DFT results

Formula  Symmetry  System  measured  Theory  Remark  Result
InGaSeTe  No. 160  2D sheet, 1 layer thick  -  HSE06@PBE  -  calculated band-gap energy 2.4 eV
In2SbAs (010) surface  No. 8  20.1-Å-thick slab  -  PET-MAD-S 1.6 (machine-learned potential)  -  specific surface energy 0.5 J/m^2
NiSi2  Fm-3m  (110) surface, 7.6 Å film  -  r²SCAN  -  calculated band-gap energy 0.0 eV
W2GeSi3  No. 38  bismuth dopant on a germanium site, 16.7% Bi-doped  -  GGA-PBEsol  -  a-axis lattice constant 4.598 angstrom; b lattice parameter 4.605 angstrom; c 7.996 angstrom; doped-site bond distance d_avg, averaged over the 10 nearest neighbours 2.753 angstrom; relative variation of the volume per atom 2.292 %
CrOCl  No. 59  -  -  rVV10  -  magnetization M 1.0 Bohr magnetons per atom
Rb2SnF6  No. 164  -  -  GGA-PBE  -  calculated band-gap energy 5.2 eV
YScN2  No. 123  -  -  GGA-PBEsol  -  volume 13 Å3/atom
Ta3CN2  No. 8  hafnium dopant on a tantalum site (6-fold site), 1 out of 18  -  GGA-PBE  -  a-axis lattice constant 5.219 angstrom; b lattice parameter 9.249 angstrom; c 2.945 angstrom; doped-site bond distance d_avg, averaged over the 6 nearest neighbours 2.233 angstrom; relative variation of the volume per atom 0.705 %
GeSiO4  No. 65  chlorine dopant on an oxygen site (next to 1 Ge and 2 Si), 1 out of 16  -  optB86b-vdW  doubtful: the moment doesn't fit the electron count, so bands are partly filled on this k-mesh  total magnetization of the cell 0.524 Bohr magnetons; largest atomic spin magnetic moment 0.185 Bohr magnetons
WMoS2Se2  No. 6  -  WMoS2Se2 (alloy, P63/mmc): optical gap 1.74 eV (nanostructure, UV-Vis absorbance)  HSE06@PBE  -  calculated minimum vertical band gap 1.728 eV
SrSnNCl  No. 160  -  -  PBE+D3(BJ)  -  calculated widest band gap in the vicinity of the Fermi level 1.619 eV; calculated HOMO-LUMO gap 1.619 eV
hexagonal NbSi2  -  -  -  SCAN  -  density of states within about 0.4 eV of the Fermi energy 0.304 states/eV per atom
Sc2Ti2O7  C2/m  Mg substituting for Sc, 16.7% Mg  -  r²SCAN  -  a-axis lattice constant 6.368 angstrom; b lattice parameter 8.885 angstrom; c 5.179 angstrom; doped-site bond distance d_avg, averaged over the 6 nearest neighbours 2.140 angstrom; relative variation of the volume per atom -0.506 %
CuGaGe2O6  No. 146  aluminum dopant on a germanium site (site 1 of 2), 1 out of 8  -  LDA  -  a-axis lattice constant 4.946 angstrom; c 13.10 angstrom; doped-site bond distance d_avg, averaged over the 6 nearest neighbours 1.921 angstrom; relative variation of the volume per atom -1.210 %
MgZnO2  No. 156  -  -  SevenNet-l3i5 (machine-learned potential)  -  Hill shear modulus 42.75 GPa; Hill-averaged Young's modulus 114.6 GPa; elastic modulus C11 185.6 GPa; elastic modulus C12 101.1 GPa; elastic modulus C13 86.79 GPa; elastic modulus C33 164.5 GPa
SiGe  C2/m  (001) surface, 13.4 Å film, hydrogen-capped  -  HSE06@PBE  -  valence band maximum below the vacuum level 5.1 eV
Sb4Se3Te3  Pm  sheet, 1 layer  -  PBE+D3(BJ)  doubtful  valence band maximum below the vacuum level 5.4 eV
MgCdZn3S5 (11-20) surface  No. 160  3.8-Å-thick slab  -  LDA  -  CBM depth below vacuum 3.8 eV
Ga2Al3  Immm  -  -  MS2  -  density of states within about 0.4 eV of the Fermi energy 0.393 states/eV per atom
TiW2CN2  P-6m2  (11-20) surface, 8.6 Å film  -  PET-MAD-S 1.6 (machine-learned potential)  -  specific surface energy 3.3 J/m^2
YSc2N3 (010) surface  No. 12  9.9-Å-thick slab  -  PET-OMat-S (machine-learned potential)  -  specific surface energy 2.0 J/m^2
SrZn2Ag (110) surface  No. 123  7.3-Å-thick slab  -  r²SCAN  -  density of states within about 0.2 eV of the Fermi energy 0.577 states/eV per atom
cubic BP (110) surface  -  6.4-Å-thick slab  bulk BP (F-43m): band gap 2.0 eV (300 K)  WC  -  calculated band-gap energy 0.6 eV
Ga2SeS  No. 156  2D sheet, 1 layer thick  -  PBE+D3(BJ)  doubtful  CBM depth below vacuum 3.9 eV
GaS  -  2D sheet  -  GGA-PBEsol  -  calculated band-gap energy 2.5 eV
GaAs (110) surface  -  16.3-Å-thick slab  ionisation energy 5.5 eV (zinc blende, single crystal, (110) face, cleaved in UHV)  PBE0@PBE  -  valence band maximum below the vacuum level 5.6 eV
SnSSe  No. 156  (0001) biaxial strain, ε∥ = -1.2%  -  PBE+D3(BJ)  -  a-axis lattice constant 3.710 angstrom; c 5.956 angstrom
MnCoFe3Ni3  No. 115  -  -  PET-OMat-S (machine-learned potential)  -  volume 11 Å3/atom
Ga2AlN3  No. 44  tin dopant on a gallium site, 10% Sn-doped  -  r²SCAN  -  a-axis lattice constant 3.183 angstrom; b lattice parameter 9.555 angstrom; c 4.498 angstrom; doped-site bond distance d_avg, averaged over the 4 nearest neighbours 2.103 angstrom; relative variation of the volume per atom 3.163 %
CdMg3O4  No. 8  -  -  HSE06@PBE  -  calculated minimum vertical band gap 3.248 eV
AlGa5N6  P31m  (10-10) surface, 14.4 Å film  -  GGA-PBE  -  specific surface energy 1.7 J/m^2
Pd4Ni2Sn3  No. 38  -  -  optB88-vdW  -  volume 17 Å3/atom